[vdW-DF2] La4PdAg3 [Pmm2], -1.5% biaxial strain in the (001) plane: DOS within ~0.2 eV of EF = 1.038 states/eV per atom
[HSE06] PtMn [P4/mmm], +1.5% uniaxial strain along [100]: theoretical energy gap = 0.00 eV; vs observed: unstrained PtMn (P4/mmm): band gap 0 eV (metallic, no gap)